Simulation summary

| compound | space group | system | method | κ_lat,c (300 K, BTE, PBEsol) [W m⁻¹ K⁻¹] | lab value |
|---|---|---|---|---|---|
| AgGaTeS | Cc | temperature: 300 | PBEsol | 1.56 | - |
| Ga₃AlN₄ | Pm | temperature: 300 | PBEsol | 125.99 | - |
| Ru2Ge3 | Pbcn | temperature: 300 | PBEsol | 2.81 | - |
| wurtzite CdSe | P63mc | temperature: 300, grain: 20 | PBEsol | 6.98 | thermal conductivity 6.9 W/(m K) (hexagonal, point group 6mm, single crystal, along c, 293 K) |
| Al₂SiTe | I4̄2d | temperature: 300 | PBEsol | 11.99 | - |
| GeS2 | Fdd2 | temperature: 300 | PBEsol | 0.40 | - |
| Cu2GaAlTe4 | I-4 | temperature: 300 | PBEsol | 12.06 | - |
| Ca₃CdO₄ | Pmmn | temperature: 300 | PBEsol | 7.83 | - |
| Rb2LaCl5 | Pnma | temperature: 300 | PBEsol | 0.40 | - |
| zinc-blende BP | F-43m | temperature: 300 | PBEsol | 502.27 | thermal conductivity 490 W/(m K) (295 K, time-domain thermoreflectance) |
| CaMg₂Bi₂ | P3̄m1 | temperature: 300 | PBEsol | 4.19 | thermal conductivity 2.9 W/(m K) (polycrystal, 302 K, less the electrons' part) |
| chalcopyrite-type ZnGeP₂ | - | temperature: 300 | PBEsol | 40.59 | thermal conductivity 36 W/(m K) (chalcopyrite, single crystal, along c) |
| CaGa₄O₇ | C2/c | temperature: 300 | PBEsol | 7.19 | - |
| BaAu₂O₄ | I4₁/a | temperature: 300 | PBEsol | 11.92 | - |
| chalcopyrite AgInS₂ | I4̄2d | temperature: 300 | PBEsol | 1.52 | - |
| BaLa₂PtO₅ | P4/mbm | temperature: 300 | PBEsol | 2.45 | - |
| hexagonal BaAl₂O₄ | P6₃ | temperature: 300 | PBEsol | 2.04 | - |
| calcite-type GaBO₃ | R3̄c | temperature: 300, grain: 20 | PBEsol | 16.48 | - |
| Sn7GeO16 | Immm | temperature: 300 | PBEsol | 24.90 | - |
| MgHg₂Te₃ | Cc | temperature: 300 | PBEsol | 0.80 | - |
| HgBe2Te3 | Cc | temperature: 300 | PBEsol | 3.83 | - |
| LiZn2AlSe4 | I-42m | temperature: 300 | PBEsol | 9.74 | - |
| β-Mg₂Si | - | temperature: 300 | PBEsol | 10.60 | thermal conductivity 8.75 W/(m K) (300 K, total thermal conductivity) |
| MgZnS₂ | P4̄m2 | temperature: 300 | PBEsol | 14.95 | - |